Simulation summary

As measured, unstrained CdSe (P63mc) has a volume of 28.05 Å³/atom (diffraction). When wurtzite cadmium selenide (+1% uniaxial strain parallel to [0001]) is calculated with PET-OMat-S (machine-learned potential), the mean atomic volume is 30.0 Å^3/atom. We ran GGA-PBE on TiTaCo2 (Pmm2) and found that its mean atomic volume is 13.7 Å^3/atom.